Calculated properties

GFN1-xTB (tight binding) gives AlGaAs2 (No. 8) a volume of 22.8 Å³/atom.
bond-order (force field) predicts that CdZnTe2 (No. 25) (+1% biaxial strain in the (001) plane) has a volume of 30.8 Å³/atom.
PBEsol predicts that CdO (No. 225) (at 6 GPa) has a volume of 12.4 Å³/atom. Experiment gives CdO (Fm-3m) at ambient pressure a volume of 12.94 Å³/atom (diffraction).
GFN1-xTB (tight binding) gives GeSi2N4 (No. 9) (+1% uniaxial strain along [010]) a volume of 10.9 Å³/atom.
PBE+D3(BJ) predicts that Ga4SeS3 (No. 156) (+3.6% biaxial strain in the (0001) plane) has a volume of 23.6 Å³/atom.
PBE predicts that V6RuGe (No. 200) has a volume of 13.6 Å³/atom.
PBE gives ReSTe (No. 216) (+0.75% biaxial strain in the (001) plane) a volume of 22.2 Å³/atom. Measurements on unstrained ReSTe (F-43m) find a volume of 21.11 Å³/atom (296 K, diffraction).
PBE predicts that MgZnO2 (No. 156) (+3.6% biaxial strain in the (0001) plane) has a volume of 12.6 Å³/atom.
SevenNet-0 (machine-learned potential) gives Fe6PtNi (No. 123) (remark: doubtful: it relaxed to a cell whose proportions differ from the given one's by over 8%) a volume of 12.3 Å³/atom.
BLYP+D4 gives cubic LaAlO3 (No. 221) (+2.25% biaxial strain in the (001) plane) a volume of 11.3 Å³/atom. In experiments on unstrained LaAlO3 (Pm-3m), the volume is 11.11 Å³/atom (diffraction).
r2SCAN gives ZnTe (No. 156) a volume of 28.6 Å³/atom. Experiment gives ZnTe (F-43m) a volume of 28.22 Å³/atom (diffraction).
PET-OMAD-S (machine-learned potential) predicts that LiCa2Mg (No. 225) (-1% biaxial strain in the (001) plane) has a volume of 30.1 Å³/atom.